crystal & system & expt. & method & volume per atom [Å³ per atom] \\
\hline
cubic BaF2 & -1% equibiaxial strain in (111) & unstrained BaF2 (Fm-3m): volume = 19.86 Å³/atom (diffraction) & DFT-PBEsol & 19 \\
Au & at 3 GPa & Au (Fm-3m) at ambient pressure: volume = 16.96 Å³/atom (diffraction) & EAM (force field) & 17 \\